Simulation summary

Within r2SCAN-L, wurtzite BAs (space group P63mc) (at 4 GPa) is found to have a cell volume per atom of 13.4 A^3/atom. As measured, BAs (F-43m) at ambient pressure has a volume of 13.63 Å³/atom (diffraction). LiAlSnPbO6 (space group R3) was studied in DFT (PBEsol), where its single-crystal elastic constant C44 equals 65.44 GPa, its highest zone-center phonon frequency of the computed cell equals 634.5 cm⁻¹, its ΔH_mix relative to LiAlPb2O6 (R3) and LiAlSn2O6 (R3) equals -2.890 meV/atom, its Poisson's ratio (Voigt–Reuss–Hill average) equals 0.237, its longitudinal sound speed in the polycrystalline material equals 5.577 km s⁻¹ and its transverse elastic wave velocity in the polycrystal equals 3.273 km s⁻¹. monoclinic BaSr2CaSe4 (space group P2/m, No. 10) (-2% [100] uniaxial strain) was studied in DD-RSH-CAM, where its computed minimum direct band gap equals 3.523 eV. tetragonal V4ReCu3As4 (space group I4mm, No. 107) was studied in DFT (PBEsol), where its bulk modulus B equals 158 GPa. orthorhombic La3In2 (space group Immm, No. 71) (-3.6% equibiaxial strain in (010), other strain components zero) was studied in r2SCAN meta-GGA, where its softest optical mode frequency at q = 0 (negative if unstable) equals -40.20 cm⁻¹. Within r2SCAN+SOC, orthorhombic HfSeH2 (space group Pmn2_1, No. 31) (+2% [100] uniaxial strain) is found to have a cell volume per atom of 12.1 A^3/atom. RbK2LuBr6 (space group R3) was studied in MACE-MPA-0 (machine-learned potential), where its cell volume per atom equals 41.1 A^3/atom. cubic ZrRuNiMg (space group F-43m, No. 216) was studied in MACE-MPA-0 (machine-learned potential), where its softest optical mode frequency at q = 0 (negative if unstable) equals 170.6 cm⁻¹. rhombohedral YSc3C2 (space group R-3m, No. 166) was studied in MS-B86bl, where its cell volume per atom equals 19.4 A^3/atom. L12 TaIr3 (space group Pm-3m, No. 221) (under 8 GPa) was studied in HISS, where its softest optical mode frequency at q = 0 (negative if unstable) equals 142.7 cm⁻¹. monoclinic InGaSb2Se2Te4 (space group Pm, No. 6) was studied in r2SCAN+D3(BJ) (remark: doubtful: the cell and its end members may not have kept one structure), where its ΔH_mix relative to InSbSeTe2 (R3m) and GaSbSeTe2 (R3m) equals 14.94 meV/atom. Within HISS, orthorhombic CoNiAl2 (space group Pmc2_1, No. 26) (remark: doubtful: it relaxed to a cell whose proportions differ from the given one's by over 8%) is found to have a cell volume per atom of 11.5 A^3/atom. Within DFT (PBEsol), orthorhombic ZrSiGe2O8 (space group Immm, No. 71) (under 5 GPa) is found to have a computed bandgap energy of 2.47 eV. trigonal LiInGeF6 (space group P312, No. 149) was studied in r2SCAN meta-GGA, where its softest optical mode frequency at q = 0 (negative if unstable) equals 48.94 cm⁻¹, its average electronic part of the relative permittivity equals 2.446, its direction-averaged n(0) equals 1.564 and its optical birefringence (extraordinary minus ordinary) equals 0.020. Na2Li2CaP2 (space group R-3m) (-2.4% uniaxial strain along [1-100], other dimensions held) was studied in DFT (PBEsol) (remark: doubtful), where its ε(0) equals 15.3. tetragonal Ta2AgCu (space group P4mm, No. 99) was studied in DFT (PBEsol), where its formation enthalpy equals 0.22 eV/atom. trigonal BaSrAg2As2 (space group P-3m1, No. 164) (fixed BaSrAg2P2 cell) was studied in DFT (PBEsol), where its electronic density of states near the Fermi level (within about 0.2 eV) equals 0.114 states/eV per atom. rhombohedral CdAlPSe (space group R3m, No. 160) was studied in TPSS, where its electron band mass equals 0.14 m₀. Within MACE-MPA-0 (machine-learned potential), monoclinic Sc4GeSe2O (space group P2/m, No. 10) (remark: without LO-TO splitting) is found to have a highest-frequency Γ mode without LO–TO splitting of 276 cm⁻¹. hexagonal Hf2S (space group P6_3/mmc, No. 194) (+2.4% [11-20] uniaxial strain, lateral dimensions fixed) was studied in HSE06 hybrid DFT, where its electronic density of states near the Fermi level (within about 0.2 eV) equals 0.315 states/eV per atom, its strain energy per atom equals 7.723 meV/atom and its axial stress under uniaxial loading (tensile positive) equals 5.081 GPa. Within r2SCAN meta-GGA, ScNbV4 (space group F-43m) (remark: doubtful: the average over energy may be far from the value at the Fermi level itself, and can even change the other way) is found to have an electronic density of states near the Fermi level (within about 0.2 eV) of 2.161 states/eV per atom. Zn2SSe (space group I41/amd) (at 2 GPa) was studied in DFT (PBEsol), where its softest optical mode frequency at q = 0 (negative if unstable) equals 35.62 cm⁻¹. Within MACE-MPA-0 (machine-learned potential), orthorhombic Ca2PdO4 (space group Cmmm, No. 65) is found to have a formation enthalpy of -2.10 eV/atom. Within r2SCAN meta-GGA, hexagonal diamond Sn (-0.5% (0001) biaxial strain) is found to have an εzz (z normal to the (0001) plane) of 0.214 %.